First-principles data

* corundum-type In2O3 in R-3c, +1% biaxial strain in the (11-20) plane: HSE06@PBE calculated band gap 2.56 eV; vs experiment: unstrained In2O3 (corundum type, R-3c): band gap 3.0 eV (approximate)
* NiCuAl2 in P4/mmm, on the lattice of RuCuAl2: PBEsol density of states within about 0.2 eV of the Fermi level 0.236 states/eV per atom, largest spin moment on one atom 0.000 μB
* FeLa₂RuSi₂ in P4̄m2, tetragonal: PET-OMat-S (machine-learned potential) shear modulus (Hill average) 34.06 GPa, Young's modulus (Hill average) 85.85 GPa, elastic constant C11 155.9 GPa, elastic constant C12 56.43 GPa, elastic constant C13 30.59 GPa, elastic constant C33 60.16 GPa
* Li₂NbO₆Ta in R3, rhombohedral, at a pressure of 7.5 GPa: PBE (remark: doubtful) mean electron mass 3.49 m_e
* TiO2 in P3221: PBEsol mean electron mass 1.15 m_e; vs experiment: TiO2 (anatase, I41/amd): electron mass 1 m_e (single crystal)
* NaPSeTe in P3m1, trigonal: PBE calculated band gap 0.15 eV
* NaC in I41/acd: PBEsol calculated band gap 3.37 eV
* Ag₃Ni₃Sn₂ in Pmm2, orthorhombic: PET-OMat-S (machine-learned potential) (remark: without LO-TO splitting) top optical phonon 199 cm-1
* GeSeSnTe in Amm2, orthorhombic, biaxially strained by -0.75% in the (001) plane: PBEsol volume 25.8 Å³/atom
* NiGeSe2 in P4mm, on the lattice of PbGeSe2: optB86b-vdW density of states within about 0.2 eV of the Fermi level 1.018 states/eV per atom, mean Fermi velocity 2.670 10⁵ m/s, spin polarisation near the Fermi level -48.70 %, largest spin moment on one atom 0.753 μB
* Sb₃Te₄ in P6₃/m, hexagonal: r2SCAN energy of formation 0.06 eV/atom
* FeMn₅Sn₂ in Amm2, orthorhombic, biaxially strained by -1.2% in the (010) plane: LDA net moment 1.41 μB/atom
* O₁₀Ta₃V in Pm, monoclinic, [100] axis strained uniaxially by +1%: r2SCAN lattice constant a 3.935 Å, lattice constant b 3.787 Å, lattice constant c 12.68 Å, density 6.626 g/cm³, mean distance to the nearest neighbour 1.840 Å, shortest distance from V to its first shell of neighbours 1.601 Å
* α-N₄Si₃ in P31c, trigonal: HSE06@PBE calculated band gap 6.10 eV; vs experiment: optical gap 5.6 eV (powder, diffuse reflectance edge)
* CdI2-type Se₂Sn: LDA lowest optical phonon at the zone centre (negative if imaginary) 135.1 cm⁻¹
* GeNb₆Pb in P6̄m2, hexagonal: TPSS (remark: doubtful: it includes the strain energy of another functional's geometry) energy of formation 0.02 eV/atom
* KO₉W₃ in P6mm, hexagonal, [0001] axis strained uniaxially by +2.4%: PBE density of states within about 0.4 eV of the Fermi level 0.130 states/eV per atom, energy relative to the unstrained cell 12.15 meV/atom, uniaxial stress, positive in tension 11.24 GPa
* Al₂Bi₃In in I4̄m2, tetragonal: PBE bulk modulus 36 GPa
* PtS₄Ti in P2/m, monoclinic: PBE+D3(BJ) density 5.654 g/cm³, mean distance to the nearest neighbour 2.406 Å, lattice constant a 5.439 Å, lattice constant b 3.480 Å, lattice constant c 5.763 Å, β of the conventional cell 91.83 °
* Ge₂PbSi in P4̄m2, tetragonal: PET-OMAD-S (machine-learned potential) volume 25.9 Å³/atom
* Sr2LaFeO6 in R-3: PW91+U largest spin moment on one atom 2.946 μB
* S₂Se₂VW in P3m1, trigonal, biaxially strained by +1% in the (0001) plane: PBE+D3(BJ) net moment 0.13 μB/atom
* ReS₄V, 2D slab, under an in-plane biaxial strain of -2%: AM05 mean electron mass 0.59 m_e
* SnCaHf2O6 in Amm2: PBE (remark: doubtful: it includes the strain energy of another functional's geometry) energy of formation -2.83 eV/atom